Computed values

rock-salt SrTe (110) surface, t_film = 18.7 Å by HSE06+D3(BJ) => CBM depth below vacuum 2.46 eV; vs experimental value: SrTe (Fm-3m): electron affinity = 2.4 eV (temperature dependence of conductivity and thermionic emission)
GaInO4Zn (11-20) surface (R3m, #160), t_film = 6.6 Å by LDA => specific surface energy 1.28 J m⁻²